Formula & Symmetry & Case & Method & Theoretical band gap Eg [eV] & measured \\
\hline
AgAuNi2 & Pmm2, orthorhombic & - & DFT-PBEsol & 0.00 & - \\
Mg2GeSiN4 & I-4 & at 5 GPa & HSE06@PBE & 4.83 & - \\
Ga2TeSe & P-6m2 & -2% uniaxial strain along [1-100] & HSE06@PBE & 0.86 & GaTe0.5Se0.5 (alloy, monoclinic, C2/m): band gap 1.8 eV (nanostructure, photoluminescence) \\
NbO8Sc2Ta & P2, monoclinic & P2 order with 50% unlike pairs & WC & 2.65 & - \\
SnGe7SSe7 & Pm & +1.5% uniaxial strain along [001] & DFT-r2SCAN & 0.82 & - \\
AgAlMo2O8 & P-3m1, trigonal & at 1.5 GPa & HSE06@PBE & 4.75 & - \\
Ba2O6TiZr & P4mm, tetragonal & -1.5% biaxial strain in the (001) plane & B3LYP & 4.41 & unstrained Ba2O6TiZr (alloy, Pm-3m): band gap 3.3 eV (diffuse reflectance) \\
GeHfO8Si2 & Pm, monoclinic & +3% biaxial strain in the (010) plane & PBE0@PBE & 4.40 & - \\